Simulation summary

dicopper tin trisulfide in Cm, No. 8, Cm order
functional: r²SCAN
volume: 20.1 Å³/atom
experimental value: Cu2SnS3 (Cc): volume = 20.11 Å³/atom (diffraction)

Co4NiSi10 in R-3m, No. 166, -3% biaxial strain in the (10-10) plane
functional: PET-OMat-S (machine-learned potential)
volume: 12.5 Å³/atom

MoRe3 in P63/mmc
functional: GGA-PBE
volume: 15.2 Å³/atom

Fe2CoPd in P4/mmm, No. 123, -3.6% biaxial strain in the (001) plane
functional: EAM (force field)
volume: 12.3 Å³/atom

CdMgTe2 in P3m1, +1.6% biaxial strain in the (0001) plane
functional: PBE+D3(BJ)
volume: 34.2 Å³/atom

LaIr3Pb2 in P6/mmm, No. 191
functional: PET-MAD-S 1.6 (machine-learned potential)
volume: 21.1 Å³/atom

TaAl2 in P6222, No. 180
functional: MACE-MPA-0 (machine-learned potential)
volume: 16.6 Å³/atom

Ga2AlN2Sb in Imm2, No. 44
functional: GGA-PBEsol
volume: 17.1 Å³/atom

Ge2Bi2Te5 in Cm, No. 8, -1% biaxial strain in the (100) plane
functional: GGA-PBEsol
volume: 32.0 Å³/atom

ordered Ti0.5Zr0.5O2 in P-4m2, No. 115
functional: GGA-PBE
volume: 10.9 Å³/atom

ordered W0.5Mo0.5GeSi in P4mm, No. 99, +0.5% uniaxial strain along [110]
functional: PET-OMat-S (machine-learned potential)
volume: 14.5 Å³/atom

spinel ZnGa2O4 in Fd-3m, +1.2% uniaxial strain along [111]
functional: PET-MAD-S 1.6 (machine-learned potential)
volume: 10.4 Å³/atom

LiAgB2Si2 in P-3m1, No. 164
functional: WC
volume: 13.3 Å³/atom

Al3P2As in P3m1, No. 156
functional: GGA-PBEsol
volume: 21.3 Å³/atom

PbAl2HfO6 in R32, No. 155
functional: GGA-PBE
volume: 10.8 Å³/atom

cesium arsenide in Fm-3m, No. 225, at 2 GPa
functional: MACE-MPA-0+D3(BJ) (machine-learned potential)
volume: 37.4 Å³/atom
experimental value: Cs3As (P63cm) at ambient pressure: volume = 46.77 Å³/atom (293 K, diffraction)

ordered Hf0.25Zr0.75Se2 in P-3m1, No. 164, +1% biaxial strain in the (0001) plane
functional: r2SCAN+rVV10
volume: 25.9 Å³/atom

TiSn3Se8 in C2/m, No. 12, -1% biaxial strain in the (100) plane
functional: r2SCAN+D3(BJ)
volume: 25.1 Å³/atom

Zr2TiN3 in P2/m, No. 10
functional: PW91
volume: 11.5 Å³/atom

ordered W0.5Mo0.5Si2 in P2, No. 3
functional: GGA-PBEsol
volume: 13.3 Å³/atom

ordered WS0.5SeTe0.5 in P3m1, No. 156
functional: r2SCAN+D3(BJ)
volume: 20.9 Å³/atom

Na3CaLaSe4 in P-43m
functional: GGA-PBE
volume: 33.3 Å³/atom

Zn3Sn5O8 in P4mm, No. 99
functional: LDA
volume: 16.1 Å³/atom

HgCuAs in P4/nmm, No. 129, at 1.5 GPa
functional: GGA-PBE
volume: 18.6 Å³/atom

39R-silicon carbide
functional: GFN1-xTB (tight binding)
volume: 11.3 Å³/atom
experimental value: SiC (P3m1): volume = 10.33 Å³/atom (diffraction)

alpha-tungsten monoboride in I41/amd, No. 141, -1% uniaxial strain along [110]
functional: r²SCAN
volume: 10.3 Å³/atom
experimental value: unstrained WB (I41/amd): volume = 10.27 Å³/atom (diffraction)

cubic AlLaO3 in Pm-3m, +3% uniaxial strain along [110]
functional: MACE-MPA-0+D3(BJ) (machine-learned potential)
volume: 11.1 Å³/atom
experimental value: unstrained AlLaO3 (Pm-3m): volume = 11.08 Å³/atom (diffraction)

Cd2PI in R3m
functional: LDA
volume: 30.0 Å³/atom

W2ReO9 in Cmmm, No. 65
functional: PET-OMat-S (machine-learned potential)
volume: 14.2 Å³/atom

KLaTiNbO6 in F-43m, No. 216, at 2.5 GPa
functional: PET-OMat-S (machine-learned potential)
volume: 12.7 Å³/atom

ordered Ge0.5Si0.5O2 in F-43m, No. 216
functional: GGA-PBEsol
remark: doubtful
volume: 19.3 Å³/atom

zinc silicon nitride in P-6m2, No. 187
functional: rev-vdW-DF2
volume: 11.7 Å³/atom